DFT results

According to r2SCAN meta-GGA, Pd2Tl (Pnma) has a mean atomic volume of 17 A^3/atom.
According to r2SCAN meta-GGA, the point defect V_{Mn}⁰ in MnAl₂ (I4/mmm, No. 139) (Mn-rich regime) has a ΔEf of 1.1 eV.
At the r2SCAN meta-GGA level, the (211) surface of Nb3Bi (Pm-3n) shows a surface formation energy of 1.8 J/m^2.
At the DFT (PBEsol) level, ε-Cu₃Sb shows a G-modulus of 26 GPa and a Young's modulus of elasticity of 72 GPa.
At the r2SCAN+U level, a neutral Te vacancy in Pb3Fe2Te2O12 (Cc) (Te-rich) shows a ΔEf of 8.4 eV.
According to r2SCAN meta-GGA, Sc3NbO (Pm-3m) has a formation energy of -1.2 eV per atom.
At the HSE06 hybrid DFT level, orthorhombic YMnO3 (Pnma) shows a computed bandgap of 2.7 eV. Measurements on YMnO3 (P63cm) find an optical gap of 1.35 eV (powder, absorption edge).
According to r2SCAN meta-GGA, Na3CaMnN3 (C2/m) has a net spin moment of 0.0 Bohr magnetons per atom.